Task: estimate the r2SCAN meta-GGA result for orthorhombic Mg3SiS4Br2 (Pnma, orthorhombic).
Answer: mean atomic volume 21.7 A^3/atom

Task: estimate the r2SCAN+rVV10 result for tetragonal ordered Mg0.25Hg0.75Se (P-4m2, tetragonal).
Answer: mean atomic volume 28.2 A^3/atom

Task: estimate the r2SCAN+D4 result for GeSiH6 (R3m).
Answer: mean atomic volume 13.2 A^3/atom

Task: estimate the r2SCAN+U result for triclinic Sr4ZnTiOs2O12 (P-1, triclinic).
Answer: mean atomic volume 12.3 A^3/atom

Task: estimate the r2SCAN+rVV10 result for tetragonal CuCo2InTe4 (I-42m, tetragonal).
Answer: mean atomic volume 27.6 A^3/atom

Task: estimate the r2SCAN meta-GGA result for CoFeBO4 (Pnma).
Answer: mean atomic volume 9.1 A^3/atom

Q: What does r2SCAN meta-GGA give for tetragonal TiZnGa2 (P4/mmm, tetragonal)?
A: The mean atomic volume is 14.8 A^3/atom.

Task: estimate the HSE06 hybrid DFT result for cubic RbMnF3.
Answer: mean atomic volume 15.4 A^3/atom

Task: estimate the r2SCAN+rVV10 result for hexagonal CaIn2Sb2 (P6_3/mmc, hexagonal).
Answer: mean atomic volume 31.7 A^3/atom

Q: What does r2SCAN meta-GGA give for cubic SrCaPb (F-43m, cubic)?
A: The mean atomic volume is 40.0 A^3/atom.
As measured, SrCaPb (Pnma) has a volume of 35.84 Å³/atom (diffraction).

Task: estimate the r2SCAN0 result for cubic HeCs2SiF6 (Fm-3m, cubic).
Answer: mean atomic volume 17.5 A^3/atom

Q: What does r2SCAN+U give for CsCoO2 (Cmce)?
A: The mean atomic volume is 19.3 A^3/atom.

Task: estimate the DFT (PBE) result for hexagonal EuAu2 (P6/mmm, hexagonal).
Answer: mean atomic volume 24.4 A^3/atom

Task: estimate the r2SCAN+U result for LiHg2TiF6 (P-1).
Answer: mean atomic volume 17.4 A^3/atom

Q: What does rev-vdW-DF2 give for triclinic PdSe6I2 (P-1, triclinic)?
A: The mean atomic volume is 28.1 A^3/atom.

Q: What does r2SCAN meta-GGA give for Tl2CuBeF6 (P-1)?
A: The mean atomic volume is 15.7 A^3/atom.